First-principles data

Q: What does DFT-LDA give for AuInSn in F-43m?
A: The elastic constant C44 is 16.88 GPa, the Poisson's ratio (Hill average) is 0.402, the longitudinal speed of sound in a polycrystal is 3.231 km/s, the transverse speed of sound in a polycrystal is 1.310 km/s and the elastic Debye temperature is 154.8 K.

Q: What does GGA-PBEsol give for fluorite CeO2 ((110) plane strained biaxially by -1.5%)?
A: The static permittivity is 27.
When unstrained CeO2 (cubic, Fm-3m) is measured, the static permittivity is 26.

Q: What does HSE give for Mo2CuRh in I4/mmm?
A: The density of states within about 0.2 eV of the Fermi level is 0.808 states/eV per atom and the mean Fermi velocity is 4.203 10⁵ m/s.

Task: estimate the r2SCAN+D3(BJ) result for BCl in P42/nmc (under 2 GPa) (remark: without LO-TO splitting).
Answer: top optical phonon 1394 cm⁻¹
Experiment gives BCl (P42/nmc) at ambient pressure a highest zone-centre phonon of 1302 cm⁻¹ (Raman and infrared spectroscopy).